Calculated properties

With PBEsol, we obtain for CoPd (#65) (under uniaxial strain of +1% in the [001] direction) a d_max from Co to its first coordination shell of 2.629 Å and a strain averaged over the two transverse directions of -0.383 %.
With PBEsol, we obtain for CuInW2O8 (P2) (on the lattice of CuGaW2O8) an average nearest-neighbor distance ⟨d_NN⟩ of 1.879 Å and an avg. NN distance at the In site (6 neighbors) of 2.089 Å.
Calculations on a free-standing 2D crystal of Mo₂S₃Se (uniaxial ε = -1.5% along the shortest lattice translation) with HSE06@PBE yield a theoretical VBM–CBM gap of 2.21 eV.
With CHGNet 0.3.0 (machine-learned potential), we obtain for vanadium disulfide (#205) ((001) in-plane biaxial strain of -1%) an E_strained − E_unstrained of 1.650 meV/atom and a mean in-plane normal stress in the tension-positive convention of -2.175 GPa.
Calculations on Y₆CoBr₁₀ (#2) (under uniaxial strain of -1% in the [100] direction) with PBEsol (remark: doubtful: the cells may differ in a second way, such as a distortion that only some of them made, so their differences needn't come from the stated change) yield a strain averaged over the two transverse directions of 0.025 %.
With PBEsol, we obtain for Sr₂HfSnN₄ (#12) an atomic volume of 14.2 Å³/atom.
Calculations on GdCuPb (P63/mmc) with LDA (VWN) yield a maximum spin magnetic moment on a single atom of 6.929 Bohr magnetons.
With SevenNet-0 (machine-learned potential), we obtain for W₃MoFe₈ (#156) ((101̄0) in-plane biaxial strain of -1%) an atomic volume of 12.1 Å³/atom.
Calculations on rutile (titanium dioxide) ((110) in-plane biaxial strain of -1.2%) with PBEsol yield a theoretical VBM–CBM gap of 1.85 eV. Experimentally, unstrained TiO2 (rutile, P42/mnm) has a band gap of 3.0 eV (direct).
With PBE, we obtain for beryllium sulfate (#82) a unit cell dimension a of 4.603 Å, a c of 6.971 Å, a mass per unit volume of 2.362 g/cc and an average nearest-neighbor distance ⟨d_NN⟩ of 1.507 Å. Experimentally, it has a = 4.49, c = 6.9 Å (diffraction) and a density of 2.5 g/cm³ (tetragonal, 298 K).
With LDA, we obtain for TaNb₂TiCo₈ (#156) a near-Fermi-level density of states (DOS, window half-width ≈ 0.4 eV) of 1.524 states/eV per atom, a spin polarization P close to the Fermi level of -3.55 % and a maximum spin magnetic moment on a single atom of 0.335 Bohr magnetons.
With PET-OMat-S (machine-learned potential), we obtain for MnFeAgGe (#216) a formation energy from the elements of 0.26 eV/atom.
Calculations on SnCdO₂ (#74) (lattice fixed to that of SnZnO₂) with rev-vdW-DF2 yield an average nearest-neighbor distance ⟨d_NN⟩ of 2.191 Å and an avg. NN distance at the Cd site (4 neighbors) of 2.239 Å.
Calculations on h-tungsten trioxide (#191) with HSE06@PBE yield a theoretical VBM–CBM gap of 2.19 eV. In the lab, WO3 (P6/mmm) shows a band gap of 2.81 eV (nanostructure, UV-vis diffuse reflectance).
With PBE, we obtain for yttrium scandate (#140) (remark: doubtful: it includes the strain energy of another functional's geometry) a total energy with respect to the R3̄c structure of 108.9 meV/atom.
With PBEsol, we obtain for Li₄YTaO₆ (#5) a theoretical E_g^dir of 3.961 eV.